Simulation summary

With r2SCAN, we obtain for RaScAtO₆ (space group P312) a volume of 17 Å³/atom.

With r2SCAN, we obtain for Ba₅Re₃O₁₅(NO₃) (space group P6₃cm) a volume of 16 Å³/atom. In the lab, Ba5Re3O15(NO3) (P63cm) shows a volume of 15.12 Å³/atom (diffraction).

With r2SCAN+U, we obtain for Na₂MoF₅ (space group C2/c) a volume of 14 Å³/atom.

With r2SCAN, we obtain for K2Mo3O10 (space group C2/c) a volume of 16 Å³/atom. Experiment gives it a volume of 16.02 Å³/atom (diffraction).

Calculations on FeTiNbO6 (space group P42nm) with r2SCAN+U yield a volume of 11 Å³/atom.

Calculations on TaCoRuIr (space group Pmmm) with r2SCAN yield a volume of 14 Å³/atom.

Calculations on ErYNCl₃ (space group C2/m) with r2SCAN+rVV10 yield a volume of 22 Å³/atom.

Calculations on Ba₂CuMgFe₂F₁₄ (space group C2/c) with r2SCAN+U yield a volume of 13 Å³/atom.

With r2SCAN, we obtain for Ti₄TaBi (space group P-1) a volume of 19 Å³/atom.

With r2SCAN, we obtain for V₂Co₉Pd (space group P4/mmm) a volume of 11 Å³/atom.

With r2SCAN, we obtain for Ba₈MgAg₂ (space group Cm) a volume of 49 Å³/atom.

With r2SCAN, we obtain for Eu₄Re₆O₁₉ (space group I23) a volume of 13 Å³/atom.